Crystal  Symmetry  Case  Functional  Remark  Result  measured
BaSrZr2O6  P4/mmm  -  LAK  -  conduction-band effective mass 0.52 m_e  -
wurtzite zinc sulfide  P6_3mc  under biaxial strain of -1.5% in the (0001) plane  HSE06@PBE  -  calculated bandgap energy 3.24 eV  unstrained ZnS (P63mc): band gap = 3.87 eV
CsHgBr3  Pm-3m  -  DFT-PBEsol  -  cell volume per atom 33.8 Å3/atom  volume = 38.42 Å³/atom (diffraction)
Zn6S5Se  P3m1  under biaxial strain of -0.75% in the (0001) plane  Stillinger-Weber (force field)  -  cell volume per atom 20.2 Å3/atom  -
tungsten trisulfide (WS3)  Pm-3m  -  DFT-PBE  -  density of states N(E) averaged over approximately E_F ± 0.2 eV 0.652 states/eV per atom; ⟨v_F⟩ 5.117 10⁵ m/s  -
layered lithium cobalt oxide  R-3m  under uniaxial strain of +3% in the [0001] direction  DFT-PBEsol  doubtful  mean electronic dielectric constant ε_∞ 8.667; static refractive index n(0) averaged over directions 2.944  -
SnGe4SiN8  R3m  -  DFT-PBEsol  -  hole effective mass (harmonic mean over directions) 0.810 m_e; Hill-averaged shear modulus G_H 147.0 GPa; aggregate Young's modulus Y (VRH) 363.4 GPa; elastic constant C11 469.7 GPa; elastic constant C12 133.4 GPa  -
La2YCu3O6  C2/m  -  DFT-PBEsol  -  average nearest-neighbor distance at the 6-coordinate La site 2.420 angstrom  -
alpha′-Ag3In  Pm-3m  -  DFT-PBEsol  -  lowest optical phonon frequency at Γ (imaginary shown as negative) 97.31 cm-1  -
In4Ga2P3As3  Cm  under biaxial strain of +1.5% in the (001) plane  DFT (LDA)  -  cell volume per atom 24.8 Å3/atom  -
Ba2VRuO6  P4/mmm  -  DFT (LDA)  doubtful  spin polarization ratio near the Fermi energy 2.96 %  -
TiZr2O6  Immm  at 4 GPa  DFT-PBEsol  doubtful  conduction-band effective mass 2.24 m_e  -
SrAg2As2  P4/nmm  -  MS2  doubtful: it includes the strain energy of another functional's geometry  formation energy per atom -0.47 eV/atom  -
LiCo6P4  P-6m2  under biaxial strain of +3% in the (10-10) plane  PET-OMAD-S (machine-learned potential)  -  strain energy per atom 21.22 meV atom⁻¹; mean in-plane stress σ_∥ (positive = tensile) 10.02 GPa  -
tetragonal strontium nickel molybdate  -  under uniaxial strain of +2% in the [100] direction  DFT-r2SCAN  -  cell volume per atom 12.3 Å3/atom  unstrained Sr2NiMoO6 (I4/m): volume = 12.16 Å³/atom (diffraction)
Ge2N2O  Imm2  +3% uniaxial strain along [010]  PET-MAD-S 1.6 (machine-learned potential)  -  cell volume per atom 14.0 Å3/atom  unstrained Ge2N2O (Cmc21): volume = 13.68 Å³/atom (diffraction)
TiAu  Pm-3m  at the lattice parameters of TiPt  DFT-PBEsol  doubtful  magnetic moment per atom 0.16 μB per atom  -
tetragonal titanium hydride  -  (110) plane strained biaxially by +1%, remaining dimensions unchanged  DFT-PBEsol  -  mean nearest-neighbour distance 1.908 angstrom; shortest H–neighbor distance in the first coordination shell 1.908 angstrom; longest H–neighbour distance in the first coordination sphere 2.269 angstrom  -
GeTiO3  Pm-3m  -  DFT-r2SCAN  -  calculated lowest direct band-gap energy E_dir 2.465 eV  -
AlTaO4  Cmmm  +5.4% shear strain between [100] and [001]  PET-OMAD-S (machine-learned potential)  -  strain energy per atom 10.79 meV atom⁻¹; τ 6.187 GPa  -
Mg2Cd3Zn3O8  P3m1  -  DFT-PBEsol  -  calculated bandgap energy 0.28 eV  -
NbV2ReS8  P3m1  -  PBE+D3(BJ)  -  formation energy per atom -0.88 eV/atom  -
BaSrHfSnO6  P42/mmc  -  DFT-PBEsol  -  cell volume per atom 13.9 Å3/atom  -
lithium zinc phosphate (LiZnPO4)  I-4  under uniaxial strain of -1% in the [001] direction  DFT-PBEsol  -  calculated lowest direct band-gap energy E_dir 5.130 eV  -
In5P3Sb2  Cm  under biaxial strain of +1.2% in the (001) plane  MACE-MPA-0 (machine-learned potential)  -  cell volume per atom 30.3 Å3/atom  -
LuIn2Ga  P4/mmm  -  RPBE  -  density of states N(E) averaged over approximately E_F ± 0.2 eV 0.402 states/eV per atom; ⟨v_F⟩ 7.694 10⁵ m/s  -
Fe2Ga  Cmmm  at 12 GPa  DFT-PBEsol  -  longest Ga–neighbour distance in the first coordination sphere 2.600 angstrom; relative volume change -5.957 %  -
Na2TaNbO6  Amm2  -  HSE06@PBE  -  calculated bandgap energy 5.81 eV  -
cubic perovskite yttrium orthoaluminate  -  -  DFT-PBEsol  -  conduction-band effective mass 0.45 m_e  -
hexagonal-diamond Ge  P63/mmc  -  PET-MAD-S 1.6 (machine-learned potential)  -  Hill-averaged shear modulus G_H 38.02 GPa; aggregate Young's modulus Y (VRH) 94.07 GPa; elastic constant C11 114.7 GPa; elastic constant C12 38.55 GPa; elastic constant C13 22.82 GPa; elastic constant C33 139.2 GPa  Ge (Fd-3m): shear modulus = 54.5 GPa (isotropic aggregate from single-crystal elastic data), Young's modulus = 130.3 GPa (298 K, quasi-isotropic)
In2SeS  P-3m1  -  RPBE+D3  without LO-TO splitting  highest Γ-point phonon frequency 267 cm-1  -
Ba3SrSn4O12  Pmm2  -  rigid-ion Morse (force field)  doubtful  cell volume per atom 13.9 Å3/atom  -